We ran r²SCAN+SOC on substitutional Ag on the Pt site in tetragonal Al<sub>2</sub>Cu<sub>2</sub>PtRhTi<sub>2</sub> (No. 115) (1 in 4) and found that its D(E) averaged from about 0.4 eV below to about 0.4 eV above E<sub>F</sub> is 0.498 states/eV per atom.
When monoclinic Ga<sub>5</sub>RhIrBa (No. 12) is calculated with BLYP (remark: doubtful: it includes the strain energy of another functional's geometry), the enthalpy of formation is -0.48 eV per atom.
When the (10-10) surface of RhAl2 (P-62m) (18.4 Å film) is calculated with r²SCAN+SOC, the vacuum work function is 4.64 eV.
When CaV2O5 (P21/m) is calculated with DFT (LDA), the calculated ε(lowest unoccupied) − ε(highest occupied) is 0.406 eV.
We ran DFT-PBEsol on trigonal Ga<sub>2</sub>SrSi<sub>2</sub> (No. 164) and found that its D(E) averaged from about 0.2 eV below to about 0.2 eV above E<sub>F</sub> is 0.196 states/eV per atom.
When the neutral vanadium vacancy (next to 4 Co and 4 V) in orthorhombic CoV<sub>5</sub> (No. 65) (36-atom cell) is calculated with BEEF-vdW, the D(E) averaged from about 0.4 eV below to about 0.4 eV above E<sub>F</sub> is 1.220 states/eV per atom.
When neutral Al on the As site in tetragonal Al<sub>3</sub>P<sub>2</sub>As (No. 115) (48-atom cell) is calculated with DFT (LDA) (remark: doubtful: the moment doesn't fit the electron count, so bands are partly filled on this k-mesh), the calculated ε(lowest unoccupied) − ε(highest occupied) is 0.000 eV.
When the (110) surface of NbW3 (Fm-3m) (9.0 Å film) is calculated with PET-OMAD-S (machine-learned potential), the specific surface energy is 3.20 J/m².
We ran DFT-PBEsol on substitutional Nb on the Ti site in tetragonal Zn<sub>2</sub>TiHf (No. 123) (1 in 8) and found that its energy of substitution is 0.66 eV.
When P substituting for S in Sc4NS (C2/m) (1 in 6) is calculated with r²SCAN+SOC (remark: doubtful: it includes the strain energy of another functional's geometry), the energy of substitution is 1.01 eV.
We ran DFT-PBEsol on substitutional Er on the Au site in L10 CuAu (No. 123) (1 in 16) and found that its D(E) averaged from about 0.4 eV below to about 0.4 eV above E<sub>F</sub> is 0.482 states/eV per atom, its spin polarization around the Fermi energy is -35.47 %, its total magnetic moment per cell is 2.612 μB and its largest on-site spin moment is 2.576 μB.
We ran PET-OMat-S (machine-learned potential) on monoclinic AuSr<sub>2</sub>N (No. 11) and found that its volume per atom is 24.2 Å³/atom. As measured, AuSr2N (Cmcm) has a volume of 23.61 Å³/atom (diffraction).
We ran hybrid DFT (HSE06) on tetragonal FeCaPC (No. 129) and found that its volume per atom is 15.0 Å³/atom.
We ran hybrid DFT (HSE06) on the neutral Pd vacancy in trigonal Zn<sub>2</sub>Pd<sub>2</sub>SrBa (No. 164) (24-atom cell) and found that its D(E) averaged from about 0.4 eV below to about 0.4 eV above E<sub>F</sub> is 0.358 states/eV per atom.
We ran DFT-PBEsol on the neutral Pt vacancy in monoclinic PtLa<sub>2</sub>Si<sub>2</sub> (No. 12) (30-atom cell) and found that its D(E) averaged from about 0.4 eV below to about 0.4 eV above E<sub>F</sub> is 0.694 states/eV per atom.
When orthorhombic Zn<sub>4</sub>MgSe<sub>4</sub>Te (No. 44) is calculated with HLE16, the calculated band gap is 2.28 eV.